| crystal | space group | system | method | remark | result | observed |
|---|---|---|---|---|---|---|
| monoclinic Ti4GeSSe9 | Cm | - | r2SCAN+D3(BJ) | - | mean density of states in a window of roughly ±0.4 eV centred on EF 0.258 states/eV per atom | - |
| orthorhombic Ti5Si | Cmmm | - | r2SCAN | - | ρ 4.579 g/cc; mean NN distance 2.736 angstrom; unit-cell edge length a 3.912 angstrom; lattice constant b 12.98 angstrom; cell parameter along the c axis 3.821 angstrom; mean bond length between the Si site and its 12 nearest neighbours 2.817 angstrom | - |
| rhombohedral TiSHCl | R3m | - | LDA | - | hole effective mass (harmonic mean over directions) 1.107 m0 | - |
| WNi8 | I4/mmm | - | PBEsol | - | mean density of states in a window of roughly ±0.2 eV centred on EF 1.216 states/eV per atom; polycrystalline shear modulus in the Voigt-Reuss-Hill approximation 103.6 GPa; Young's modulus (Voigt–Reuss–Hill average) 272.9 GPa; stiffness matrix element C11 419.6 GPa; stiffness matrix element C12 116.5 GPa; stiffness matrix element C13 208.3 GPa | - |
| wurtzite cadmium(II) telluride | P63mc | - | PET-OMat-S (machine-learned potential) | - | mean atomic volume 36.4 Å3/atom | CdTe (F-43m): volume = 34.01 Å³/atom (diffraction) |
| SrMgCoGa2 | P4/mmm | spins alternating (100) planes | PBEsol | - | net magnetization 0.00 μB/atom | - |
| tetragonal Ba3CaTi4O10 | I4/mmm | - | MACE-MPA-0 (machine-learned potential) | - | frequency of the lowest Γ-point optical mode (negative values denote imaginary frequencies) -107.0 cm-1 | - |
| rhombohedral Sr4CaTe5 | R-3m | constrained to the Ba4CaTe5 lattice | B1WC | - | computed bandgap 2.78 eV | - |
| cubic Ta2MoOs | Fm-3m | (111) biaxial strain, ε∥ = +4.5%, ε⊥ = 0 | LDA | - | mean density of states in a window of roughly ±0.2 eV centred on EF 0.280 states/eV per atom; average vF 4.484 10⁵ m/s | - |
| rhombohedral Pt3CuGe6 | R-3m | - | TPSS | - | mean density of states in a window of roughly ±0.2 eV centred on EF 0.337 states/eV per atom | - |
| rhombohedral Pb2AuO2I | R-3m | - | LAK | - | effective mass of electrons 0.49 m0 | - |
| monoclinic C3H6NSb | C2/c | at p = 2 GPa | r2SCAN+D3(BJ) | - | distance from hydrogen to the furthest atom in its first coordination sphere 1.086 angstrom; volumetric change -12.27 % | - |
| monoclinic Ba2PbZr3O9 | C2 | (100) plane strained biaxially by +1.2% | HSE06 | - | computed Eg (direct) 5.109 eV | - |
| monoclinic C26H16S2 | P2/c | - | RS-DDH | - | computed bandgap 4.04 eV | - |
| FeCo4Cu3 | Pmmm | - | EAM (force field) | - | frequency of the lowest Γ-point optical mode (negative values denote imaginary frequencies) 137.6 cm-1 | - |
| monoclinic PoSe2 | C2/m | - | HSE06+D3(BJ) | doubtful | effective mass of electrons 0.11 m0 | - |
| tetragonal Sr2AlNbO6 (strontium aluminum niobate) | P4/mmm | +2% axial strain in the [001] direction | mBJ | - | computed Eg (direct) 2.127 eV | - |
| trigonal Sr6SbP5 | P31m | constrained to the Ca6SbP5 lattice | PBEsol | doubtful: the gap is so narrow that the bands may be inverted | effective mass of electrons 0.29 m0 | - |
| trigonal HfW2S8 | P-3m1 | - | rev-vdW-DF2 | - | ρ 4.837 g/cc; mean NN distance 2.215 angstrom; unit-cell edge length a 7.211 angstrom; cell parameter along the c axis 6.118 angstrom; mean first-shell distance at the S site 2.200 angstrom | - |
| rhombohedral Mo3Si4C7 | R3m | at p = 7.5 GPa | r2SCAN | - | unit-cell edge length a 3.070 angstrom; cell parameter along the c axis 56.72 angstrom; ρ 5.213 g/cc; mean NN distance 1.896 angstrom; shortest bond length from C to its first coordination sphere 1.845 angstrom; distance from carbon to the furthest atom in its first coordination sphere 2.088 angstrom | - |
| cubic LiPd2Sb | Fm-3m | - | r2SCAN | - | mean atomic volume 15.8 Å3/atom | - |
| In3Ga2AsSb4 | Imm2 | - | r2SCAN | - | unit-cell edge length a 4.448 angstrom; lattice constant b 4.456 angstrom; cell parameter along the c axis 31.57 angstrom; ρ 5.551 g/cc; mean NN distance 2.707 angstrom | - |
| C6H2Cl4 | P21/c | - | LDA | - | effective mass of electrons 2.04 m0 | - |
| cubic Ti5Ru3 | Im-3m | - | HSE12s | - | mean density of states in a window of roughly ±0.2 eV centred on EF 0.369 states/eV per atom; spin polarization near EF 25.49 %; polycrystalline shear modulus in the Voigt-Reuss-Hill approximation 105.1 GPa; Young's modulus (Voigt–Reuss–Hill average) 269.7 GPa; stiffness matrix element C11 393.0 GPa; stiffness matrix element C12 114.3 GPa | - |